## tetragonal CeCo2Ga2 [I4/mmm, #139]
PBEsol results
average volume per atom: 15.8 Å3/atom

## rhombohedral CuAgTa2O6 [R32, #155]
MACE-MPA-0 (machine-learned potential) results
average volume per atom: 11.9 Å3/atom

## sphalerite-type zinc telluride
PET-MAD-S 1.6+D3(BJ) (machine-learned potential) results
average volume per atom: 28.0 Å3/atom
experimental value: volume = 28.08 Å³/atom (diffraction)

## tetragonal NaAg2NbTe4 [I-42m, #121]
PBEsol results
average volume per atom: 32.9 Å3/atom